Simulation summary

GeS, two-dimensional structure, biaxial in-plane strain ε = +2.4%; PBE0@PBE; EA: 2.69 eV
ZnHgTe₂ (R3m), +2% biaxial (0001) strain at constant perpendicular cell length; Stillinger-Weber (force field); ΔE vs. the undeformed cell: 8.747 meV atom⁻¹; ⟨σ∥⟩ (tension positive): 2.201 GPa
Pb6Sn2Se7Te (Pm); PET-OMAD-S (machine-learned potential); VRH shear modulus G: 22.14 GPa; VRH Young's modulus: 57.47 GPa; VRH Poisson's ratio: 0.298; longitudinal wave speed cL in a polycrystal: 3.129 km/s; transverse sound velocity vt of the polycrystalline aggregate: 1.679 km/s; elastic Debye temperature θD: 182.6 K
AlN (F4̄3m); PW91 (remark: without LO-TO splitting); highest phonon wavenumber at q = 0 (without LO–TO splitting): 638 1/cm; vs measured: AlN (F-43m): highest zone-centre phonon = 646 cm⁻¹ (film, infrared spectroscopic ellipsometry)
LaScO3 (P3m1), on the lattice of LaYO3; PBE; lowest q = 0 optical phonon frequency ν_opt (minus sign if imaginary): 111.0 1/cm; average electronic part of the relative permittivity: 4.832; orientationally averaged refractive index in the long-wavelength limit: 2.198; birefringence n∥ − n⊥ relative to the optic axis: -0.040; vs measured: LaScO3 (Pnma): refractive index = 2.15 (film, ellipsometry at 400 nm)
1T-NiTe2 (P-3m1), -1% uniaxial strain along [0001]; PBE+D3(BJ); lowest q = 0 optical phonon frequency ν_opt (minus sign if imaginary): 87.50 1/cm
Sc3In2N5 (I4/mmm), -3% biaxial strain in the (001) plane, other dimensions held; PBE; ΔE vs. the undeformed cell: 33.77 meV atom⁻¹; ⟨σ∥⟩ (tension positive): -15.91 GPa
TaW₂Mo₂C₅ (P3m1), P3m1 ordering, 7% unlike pairs; revPBE (remark: doubtful: it includes the strain energy of another functional's geometry); relative energy vs. the P3m1 ordering with 20% heteroatomic pairs: -0.432 meV atom⁻¹